DFT results

HSE06@PBE predicts that a neutral Sn-on-Ca antisite in CaSnO3 (space group R-3) (30-atom cell) has a calculated largest gap near E_F of 2.290 eV and a calculated electronic gap between occupied and empty levels of 2.290 eV. In the lab, undoped CaSnO3 (R-3) shows a band gap of 4.4 eV (powder, optical absorption).

r2SCAN meta-GGA predicts that the (010) surface of cotunnite-type CaH2 (space group Pnma) (5.4 Å film) has an E_vac − E_CBM of 0.8 eV.

DFT (PBE) gives a manganese dopant on a silicon site in zinc blende Si₀.₅Ge₀.₅ (space group #216) (1 in every 16 substituted) a net spin magnetization integrated over the cell of 3 Bohr magnetons and a largest local spin magnetic moment μ_spin of 3.191 Bohr magnetons.

SevenNet-0 (machine-learned potential) predicts that a two-dimensional crystal of Hf₂Zr₂S₄TeSe₃ has an E_f of -1.4 eV/atom.